DFT results

TiTaNb5Ru7 (Amm2) / r²SCAN / density of states N(E) averaged over approximately EF ± 0.4 eV: 0.777 states/eV per atom
B2 TiZn / GGA-PBE / density of states N(E) averaged over approximately EF ± 0.4 eV: 0.761 states/eV per atom
Mn2O4S (P2/c), fixed Zn2SO4 cell / GGA-PBE (remark: doubtful) / density of states N(E) averaged over approximately EF ± 0.4 eV: 0.127 states/eV per atom / spin polarization P close to the Fermi level: -52.34 %
Co (Fm-3m), spins ferromagnetic / r²SCAN / density of states N(E) averaged over approximately EF ± 0.4 eV: 0.744 states/eV per atom / spin polarization P close to the Fermi level: -66.73 % / highest spin magnetic moment among all atomic sites: 1.935 μB [measured: Co (cubic close-packed (fcc), nanocrystalline, Fm-3m): ordered moment = 1.8 μB (film, 21.6 nm, for Co, 300 K, SQUID magnetometry)]
CoIr2Ni5Si8 (Pm), P = 6 GPa / GGA-PBE / density of states N(E) averaged over approximately EF ± 0.4 eV: 0.316 states/eV per atom
C2NbTa (P-6), fixed TaNbN2 cell / GGA-PBEsol / density of states N(E) averaged over approximately EF ± 0.4 eV: 0.572 states/eV per atom
Mg10AlBi (C2) / SCAN (remark: doubtful: the k-mesh, or the interpolation on it, may be too coarse) / density of states N(E) averaged over approximately EF ± 0.4 eV: 0.417 states/eV per atom
Mo2ReS8W (P3m1) / optB88-vdW / density of states N(E) averaged over approximately EF ± 0.4 eV: 0.254 states/eV per atom / spin polarization P close to the Fermi level: 9.05 % / highest spin magnetic moment among all atomic sites: 0.231 μB